Computed values

In4Al2AsSb5 [P3m1, No. 156] (+2% biaxial strain in the (0001) plane) was studied in PBEsol (remark: without LO-TO splitting), where its highest zone-center phonon frequency equals 306 cm-1.
Within WC, heazlewoodite (nickel subsulfide) is found to have a calculated band gap of 0.0 eV. In experiments on Ni3S2 (R32), the band gap is 0 eV (a metal, no gap).